First-principles data

Task: estimate the rev-vdW-DF2 result for tetragonal Fe$_3$SSe$_2$ (space group P4/nmm, #129).
Answer: volume 17.4 Å³ per atom

Q: What does PET-MAD-S 1.6+D3(BJ) (machine-learned potential) give for orthorhombic PHF$_2$ (space group P2$_1$2$_1$2$_1$, #19) (biaxially strained by -1% in the (001) plane)?
A: The volume is 13.0 Å³ per atom.

Q: What does MACE-MPA-0 (machine-learned potential) give for rhombohedral MgCdAlGa$_3$S$_8$ (space group R3m, #160)?
A: The volume is 20.0 Å³ per atom.

Experiment gives unstrained ZnTe (F-43m) a volume of 28.08 Å³/atom (diffraction).
Q: What does revPBE+D3(BJ) give for ZnTe (space group F-43m) (+1.2% biaxial strain in the (001) plane)?
A: The volume is 27.8 Å³ per atom.

Q: What does LDA give for monoclinic ordered HgS$_{0.5}$Se$_{0.5}$ (space group Cm, #8) (biaxially strained by +1.2% in the (001) plane)?
A: The volume is 26.6 Å³ per atom.

Q: What does rSCAN give for monoclinic Ti$_4$W$_3$IrSi$_8$ (space group Pm, #6) (under 12 GPa) (remark: doubtful: it relaxed to a cell whose proportions differ from the given one's by over 8%)?
A: The volume is 13.5 Å³ per atom.

Task: estimate the RPBE result for hexagonal LaAgZn (space group P$\bar{6}$m2, #187) (+1% [11$\bar{2}$0] uniaxial strain).
Answer: volume 25.0 Å³ per atom

Q: What does PBE give for Sn2HfZrO6 (space group R3m) (at 6 GPa)?
A: The volume is 14.1 Å³ per atom.